Calculated properties

* KAg2PS4 (I-42m): PBE cell length a 6.617 Å, cell parameter along the c axis 8.556 Å; vs lab value: a = 6.647, c = 8.169 Å (diffraction)
* NdTe2 (#129): r2SCAN-L cell length a 4.520 Å, cell parameter along the c axis 9.137 Å; vs lab value: a = 4.413, c = 9.026 Å (diffraction)
* CrF2 (#14): r2SCAN cell length a 3.586 Å, unit-cell edge length b 4.655 Å, cell parameter along the c axis 5.506 Å, lattice angle β 121.65 degrees; vs lab value: a = 3.505 Å (diffraction cell quoted from ICSD 31827, on the paper's own axes)
* Ba3Bi2TeO9 (#165): HSE06+D3 cell length a 6.151 Å, cell parameter along the c axis 14.577 Å; vs lab value: a = 6.183, c = 14.864 Å (diffraction)
* C1b MnPtSn: r2SCANh cell length a 6.229 Å; vs lab value: a = 6.25 Å (cubic half-Heusler, 300 K, powder XRD)
* TmPt3 (#221): HSE06+D3 cell length a 3.986 Å; vs lab value: a = 4.042 Å (ordered Cu3Au type)
* pyrophanite (MnTiO3) (R-3): PBE0 cell length a 5.121 Å, cell parameter along the c axis 14.294 Å; vs lab value: a = 5.14, c = 14.36 Å (E2_2 (ilmenite type))
* chalcopyrite CdSiAs2 (#122): SCAN cell length a 5.891 Å, cell parameter along the c axis 10.942 Å; vs lab value: a = 5.884, c = 10.882 Å (chalcopyrite, 298 K)
* Tb4GaSbS9 (#41): HSE06+D3 cell length a 13.336 Å, unit-cell edge length b 13.623 Å, cell parameter along the c axis 13.828 Å; vs lab value: a = 13.53, b = 13.85, c = 14.05 Å (293 K, diffraction, on the paper's own axes)
* L10 MnPt: r2SCAN cell length a 2.952 Å, cell parameter along the c axis 3.453 Å; vs lab value: a = 2.726, c = 3.712 Å (diffraction)
* LiH (#225): r2SCAN+D4 cell length a 3.986 Å; vs lab value: a = 4.08 Å (NaCl type, 298 K)
* B2 GdRh: r2SCAN0 cell length a 3.467 Å; vs lab value: a = 3.44 Å (CsCl type)
* lacunar spinel AlV4S8 (#216): rVV10 cell length a 9.710 Å; vs lab value: a = 9.656 Å (X-ray powder diffraction)
* 1:2 ordered perovskite Ba3MgTa2O9: optB86b-vdW cell length a 5.780 Å, cell parameter along the c axis 7.103 Å; vs lab value: a = 5.774, c = 7.095 Å (hexagonal perovskite, ceramic, 298 K)
* 2H-MoSe2 (#194): revTPSS cell length a 3.276 Å, cell parameter along the c axis 13.463 Å; vs lab value: a = 3.288 Å (2H)
* Cr2AlC MAX phase: revPBE+D3 cell length a 2.802 Å, cell parameter along the c axis 12.560 Å; vs lab value: a = 2.86, c = 12.82 Å (H phase)